DFT results

When a sheet of BiSbTe3 in P2/m (2 layers) is calculated with PBE0@PBE, the calculated energy gap is 1.2 eV.
We ran PBE on the (010) surface of PtPdGe2 in Pmn21 (5.7 Å film) and found that its work function Φ is 4.6 eV.
When the (11-20) surface of HfMoN2 in P-6m2 (6.0 Å film) is calculated with r2SCAN, the work function Φ is 4.0 eV.
We ran PBEsol on ScGe₂NbO₈ in I4̄m2, No. 119 and found that its formation energy per atom is -2.4 eV/atom.
When the (11-20) surface of GeSi3C3Sn in P3m1 (6.8 Å film) is calculated with PET-OMAD-S (machine-learned potential), the specific surface energy is 1.1 J/m².
When the (010) facet of TiNbSi₂ in Immm, No. 71 (6.8 Å thick film) is calculated with PBE, the average nearest-neighbor distance ⟨dNN⟩ is 2.588 Å, the film thickness (nucleus to nucleus) is 4.382 Å and the smallest interatomic separation is 2.554 Å.
When Zn2Cd2TeSe2S in P2 is calculated with r2SCAN, the average nearest-neighbor distance around Zn (CN = 4) is 2.494 Å and the average nearest-neighbor distance around Cd (CN = 4) is 2.662 Å.
When a Te-for-Br substitution (next to 2 Hg) in ordered Cd₀.₅Hg₀.₅Br₂ in P4̄m2, No. 115 (+0.75% (001) epitaxial strain, dopant fraction 1/16) is calculated with PET-OMat-S+D3(BJ) (machine-learned potential), the substitution energy E_sub is 1.7 eV.
We ran r2SCAN on the (110) facet of SnSi₂ in I4₁/amd, No. 141 (8.7 Å thick film) and found that its calculated energy gap is 0.0 eV.
When ordered Zr₀.₅Ti₀.₅O₂ in C2/m, No. 12 is calculated with LDA (remark: doubtful: it includes the strain energy of another functional's geometry), the formation energy per atom is -3.6 eV/atom. Experiment gives Zr0.5Ti0.5O2 (Pbcn) a formation enthalpy of -3.4964 eV/atom (298 K).
We ran HSE06@PBE on the (112̄0) facet of ordered In₀.₅Ga₀.₂₅Al₀.₂₅N in P3m1, No. 156 (6.7 Å thick film) and found that its calculated minimum direct band gap is 1.775 eV.
When ordered In₀.₅Ga₀.₅N in P3m1, No. 156 is calculated with PBE+D3(BJ), the calculated energy gap is 0.3 eV. In experiments on In0.5Ga0.5N (alloy, wurtzite, P63mc), the band gap is 1.75 eV (film, 295 K, optical absorption).
We ran PBEsol on ordered Sn₀.₅Ge₀.₅O₂ in P4̄2₁m, No. 113 and found that its formation energy per atom is -1.7 eV/atom.
We ran r2SCAN on a sheet of BAs and found that its E_vac − E_VBM is 5.1 eV.
When the (11-20) surface of InAlSb2 in P3m1 (4.5 Å film) is calculated with revPBE, the calculated minimum direct band gap is 1.600 eV.
When Zr₃SnS₈ in P3̄m1, No. 164 is calculated with PET-MAD-S 1.6 (machine-learned potential) (remark: doubtful: it includes the strain energy of another functional's geometry), the formation energy per atom is -1.5 eV/atom.